NiPtGeSi(010) surface in No. 11, 7.1 Å thick layer / DFT-LDA / calculated bandgap energy: 0.0 eV
ordered Cd0.5Hg0.5S(11-20) surface in No. 156, 4.2 Å thick layer / HSE06@PBE / calculated bandgap energy: 2.7 eV
CuCoSi2 in No. 26 / DFT (PBE) / calculated bandgap energy: 0.0 eV
AlGa2As3 in No. 44 / PBE0@PBE / calculated bandgap energy: 2.0 eV
tetragonal silicon(IV) sulfide(110) surface in No. 122, 13.3 Å thick layer / DFT (PBEsol) / calculated bandgap energy: 2.4 eV
In2SbCl in No. 187 / r2SCAN meta-GGA / calculated bandgap energy: 0.2 eV
ordered Al0.5Ga1.5CO in No. 6 / revPBE+D3 / calculated bandgap energy: 0.0 eV
ordered W0.5Mo0.5S2 in No. 6, nanosheet, 2-layer stack / HSE06@PBE / calculated bandgap energy: 1.8 eV; vs experiment: W0.5Mo0.5S2 (alloy, P63/mmc): optical gap = 1.87 eV (1 layer, reflectance contrast at room temperature)
Bi3SbTe6 in No. 8 / PBE+D3(BJ) / calculated bandgap energy: 0.2 eV
ordered Sr0.5Ca0.5F2 in No. 166 / HSE06@PBE / calculated bandgap energy: 9.1 eV
rutile GeO2 in P42/mnm, (110) surface, 12.5 Å film / HSE06@PBE / calculated bandgap energy: 3.2 eV; vs experiment: bulk GeO2 (rutile, P42/mnm): band gap = 4.68 eV (10 K, optical absorption)
ordered BiSbSe1.5Te1.5 in No. 12, nanosheet, layer count 1 / PBEsol+D3 / calculated bandgap energy: 0.7 eV